Simulation summary

We ran revPBE+D3(BJ) on AuIn [P4/mmm] (+3% uniaxial strain along [001]) and found that its electronic density of states near the Fermi level (within about 0.2 eV) is 0.288 states/eV per atom, its total energy per atom referenced to zero strain is 6.449 meV per atom and its stress along the uniaxial loading direction (positive for tension) is 2.733 GPa. We ran optB86b-vdW on MnFeCo2Ni4 [No. 25] and found that its electronic density of states near the Fermi level (within about 0.2 eV) is 0.987 states/eV per atom, its spin polarization near E_F is -9.02 % and its largest single-site spin moment (m_max) is 2.970 μ_B. When NbMoN2 [No. 164] is calculated with revPBE, the electronic density of states near the Fermi level (within about 0.2 eV) is 0.446 states/eV per atom. When PtCoNi2Ge2Si2 [No. 6] (-1.5% biaxial strain parallel to (010), zero out-of-plane strain) is calculated with PBEsol, the electronic density of states near the Fermi level (within about 0.2 eV) is 0.287 states/eV per atom, the total energy per atom referenced to zero strain is 8.049 meV per atom and the average of the two in-plane principal stresses (tension taken as positive) is -6.321 GPa. We ran r2SCAN on β-tin Si and found that its electronic density of states near the Fermi level (within about 0.2 eV) is 0.337 states/eV per atom, its average Fermi velocity is 13.11 10⁵ m/s and its total-energy difference E − E_R-3 is 235.8 meV per atom. When TaNb3C2N2 [No. 12] (+1.5% (100) biaxial strain) is calculated with AM05, the electronic density of states near the Fermi level (within about 0.2 eV) is 0.348 states/eV per atom, the total energy per atom referenced to zero strain is 8.255 meV per atom and the average of the two in-plane principal stresses (tension taken as positive) is 7.939 GPa. When GeSc2Te4 [No. 160] is calculated with LDA, the electronic density of states near the Fermi level (within about 0.2 eV) is 0.229 states/eV per atom. When TiSb [No. 194] (starting prototype: wurtzite) is calculated with r2SCAN, the electronic density of states near the Fermi level (within about 0.2 eV) is 1.352 states/eV per atom, the average Fermi velocity is 2.115 10⁵ m/s and the total-energy difference E − E_P63/mmc is 368.7 meV per atom. When an isolated sheet of LaNbSe6 is calculated with PBEsol, the electronic density of states near the Fermi level (within about 0.2 eV) is 0.311 states/eV per atom. When Pd3Bi2AlCl2 [No. 119] (at a pressure of 2 GPa) is calculated with rev-vdW-DF2, the electronic density of states near the Fermi level (within about 0.2 eV) is 0.309 states/eV per atom. When RbBi2 [No. 227] is calculated with r2SCAN (remark: doubtful: the k-mesh, or the interpolation on it, may be too coarse), the electronic density of states near the Fermi level (within about 0.2 eV) is 0.675 states/eV per atom. We ran PW91 on Cu2Co3Ni3 [No. 115] and found that its electronic density of states near the Fermi level (within about 0.2 eV) is 1.267 states/eV per atom, its spin polarization near E_F is -73.78 % and its largest single-site spin moment (m_max) is 1.695 μ_B. When TaNbC [No. 156] (-1.5% (0001) biaxial strain) is calculated with r2SCAN, the electronic density of states near the Fermi level (within about 0.2 eV) is 0.242 states/eV per atom. We ran RPBE on an isolated sheet of ZrSnSe4 (biaxial strain ε_∥ = -1.2%) and found that its electronic density of states near the Fermi level (within about 0.2 eV) is 0.192 states/eV per atom. We ran PBEsol on BVCSn [P3m1] and found that its electronic density of states near the Fermi level (within about 0.2 eV) is 0.572 states/eV per atom and its average Fermi velocity is 2.478 10⁵ m/s. We ran PBE on FeCo [No. 166] (in the FePd lattice) and found that its electronic density of states near the Fermi level (within about 0.2 eV) is 1.192 states/eV per atom, its average Fermi velocity is 2.653 10⁵ m/s, its spin polarization near E_F is -72.76 % and its largest single-site spin moment (m_max) is 2.778 μ_B. As measured, unstrained FeCo (Pm-3m) has an ordered moment of 2.9 μB (for Fe, ordered alloy, neutron diffraction and magnetometer). When HfTaC2 [P4/mmm] is calculated with WC, the electronic density of states near the Fermi level (within about 0.2 eV) is 0.270 states/eV per atom and the average Fermi velocity is 7.885 10⁵ m/s. When Au is calculated with optB88-vdW, the electronic density of states near the Fermi level (within about 0.2 eV) is 0.292 states/eV per atom, the average Fermi velocity is 13.27 10⁵ m/s, the G_Hill is 16.93 GPa, the modulus of elasticity (Hill average) is 48.88 GPa, the second-order elastic constant C11 is 156.6 GPa and the second-order elastic constant C12 is 137.4 GPa. In experiments on it, the shear modulus is 27 GPa (approximate value), the Young's modulus is 79 GPa (fcc), the C11 is 192.3 GPa (single crystal, 300 K, adiabatic) and the C12 is 162 GPa (cubic, single crystal, 298 K, adiabatic). When PtCoO2 delafossite (-2.25% (0001) biaxial strain) is calculated with revPBE (remark: doubtful), the electronic density of states near the Fermi level (within about 0.2 eV) is 0.206 states/eV per atom. When TiPtNi2Si4 [No. 6] (in the ZrPtNi2Si4 lattice) is calculated with PBEsol, the electronic density of states near the Fermi level (within about 0.2 eV) is 0.423 states/eV per atom. We ran PBEsol on PtTi [No. 221] (in the CoTi lattice) and found that its electronic density of states near the Fermi level (within about 0.2 eV) is 1.246 states/eV per atom, its average Fermi velocity is 4.642 10⁵ m/s, its second-order elastic constant C11 is 346.8 GPa, its second-order elastic constant C12 is 513.9 GPa and its second-order elastic constant C44 is 132.3 GPa. We ran WC on TaMoN [No. 129] and found that its electronic density of states near the Fermi level (within about 0.2 eV) is 0.258 states/eV per atom. When an isolated sheet of HgGeSe3 is calculated with PBEsol+D3(BJ), the electronic density of states near the Fermi level (within about 0.2 eV) is 0.495 states/eV per atom. When Hf3Zr2C2N3 [No. 160] (+0.8% (0001) biaxial strain) is calculated with PW91, the electronic density of states near the Fermi level (within about 0.2 eV) is 0.240 states/eV per atom, the total energy per atom referenced to zero strain is 2.519 meV per atom and the average of the two in-plane principal stresses (tension taken as positive) is 4.009 GPa. When PdPtTe2 [No. 164] is calculated with r2SCAN, the electronic density of states near the Fermi level (within about 0.2 eV) is 0.494 states/eV per atom and the average Fermi velocity is 5.713 10⁵ m/s. We ran PBE on W4Mo [No. 69] and found that its electronic density of states near the Fermi level (within about 0.2 eV) is 0.501 states/eV per atom. We ran PBE on Ga2SbAs3 [Imm2] (on the lattice of Ga2AlAs3) and found that its electronic density of states near the Fermi level (within about 0.2 eV) is 0.365 states/eV per atom. When CoPt [No. 221] is calculated with WC, the electronic density of states near the Fermi level (within about 0.2 eV) is 1.693 states/eV per atom, the average Fermi velocity is 2.394 10⁵ m/s, the spin polarization near E_F is -81.66 % and the largest single-site spin moment (m_max) is 1.859 μ_B. In experiments on CoPt (P4/mmm), the ordered moment is 1.7 μB (powder, for Co, neutron diffraction). When La2NiAlO6 [No. 123] is calculated with PBEsol (remark: doubtful), the electronic density of states near the Fermi level (within about 0.2 eV) is 0.099 states/eV per atom, the spin polarization near E_F is 0.50 % and the largest single-site spin moment (m_max) is 0.157 μ_B. When HgBiO2 [No. 194] (at a pressure of 6 GPa) is calculated with PBEsol, the electronic density of states near the Fermi level (within about 0.2 eV) is 0.535 states/eV per atom. We ran PW91 on InSn4 [No. 68] and found that its electronic density of states near the Fermi level (within about 0.2 eV) is 0.523 states/eV per atom. When SiGa [F-43m] is calculated with PW91, the electronic density of states near the Fermi level (within about 0.2 eV) is 0.561 states/eV per atom and the average Fermi velocity is 7.854 10⁵ m/s.